{"formula": "lithium aluminum oxide", "sg": "I-42d, No. 122", "experimental value": "LiAlO2 (phase not stated): formation enthalpy -1190 kJ/mol (298 K)", "xc": "r²SCAN", "E_f [eV/atom]": -2.94}
{"formula": "Ba3Pb2Be4Ti4O17", "sg": "C2, No. 5", "xc": "r²SCAN", "E_f [eV/atom]": -2.94}
{"formula": "K4CaCu2O4", "sg": "P41212", "xc": "r²SCAN+U", "E_f [eV/atom]": -1.50}
{"formula": "LuTaO4", "sg": "I41md", "xc": "HSE", "E_f [eV/atom]": -3.28}
{"formula": "MnCrNbO6", "sg": "P312, No. 149", "xc": "r²SCAN", "E_f [eV/atom]": -2.46}
{"formula": "PbPt2GaAl3O11", "sg": "P63mc, No. 186", "xc": "r²SCAN", "E_f [eV/atom]": -1.97}
{"formula": "Gd2Po2O7", "sg": "Fd-3m, No. 227", "xc": "r²SCAN", "E_f [eV/atom]": -2.24}
{"formula": "Pd5Au7", "sg": "C2/m, No. 12", "xc": "r²SCAN", "E_f [eV/atom]": -0.11}
{"formula": "B2 TaW", "xc": "revTPSS", "E_f [eV/atom]": -0.10}
{"formula": "magnesium ditelluride", "sg": "Pnnm, No. 58", "xc": "r²SCAN+rVV10", "E_f [eV/atom]": -0.67}
{"formula": "Ti3SnO8", "sg": "P-4m2, No. 115", "xc": "HSE", "E_f [eV/atom]": -2.79}
{"formula": "CuPt2TiO7", "sg": "P2/m, No. 10", "xc": "r²SCAN+U", "E_f [eV/atom]": -1.39}
{"formula": "Ra3La(BO3)3", "sg": "R-3, No. 148", "xc": "r²SCAN", "E_f [eV/atom]": -3.06}
{"formula": "Y2PtO5", "sg": "C2/m", "xc": "GGA-PBEsol", "E_f [eV/atom]": -2.52}
{"formula": "zinc-blende CdSe", "sg": "F-43m", "experimental value": "CdSe (α (hexagonal), P63mc): formation enthalpy -136 kJ/mol (298 K)", "xc": "r²SCAN+rVV10", "E_f [eV/atom]": -0.73}
{"formula": "Ba3Nb4O12", "sg": "Im-3m, No. 229", "xc": "r²SCAN+rVV10", "E_f [eV/atom]": -3.17}
{"formula": "Rb2Ra5Pd2Te2", "sg": "P-3m1, No. 164", "xc": "r²SCAN+rVV10", "E_f [eV/atom]": -0.83}
{"formula": "Zr5Bi3S", "sg": "P63/mcm, No. 193", "xc": "r²SCAN", "E_f [eV/atom]": -0.77}
{"formula": "Fe7Ga4Al20", "sg": "Pm-3, No. 200", "xc": "GGA-PBEsol", "E_f [eV/atom]": -0.30}
{"formula": "Tb3Cu3Sb4", "sg": "I-43d, No. 220", "xc": "r²SCAN", "E_f [eV/atom]": -0.86}
{"formula": "platinum ditelluride", "sg": "R-3m, No. 166", "experimental value": "PtTe2 (P-3m1): formation enthalpy -81 kJ/mol (powder, 298.15 K, calorimetry)", "xc": "r²SCAN+rVV10", "E_f [eV/atom]": -0.40}
{"formula": "Ir2Pt", "sg": "P-3m1, No. 164", "xc": "r²SCAN", "E_f [eV/atom]": 0.05}
{"formula": "AgGa3", "sg": "R-3m, No. 166", "xc": "r²SCAN", "E_f [eV/atom]": 0.07}
{"formula": "FeBeGe", "sg": "I4mm, No. 107", "xc": "GGA-PBEsol", "E_f [eV/atom]": -0.18}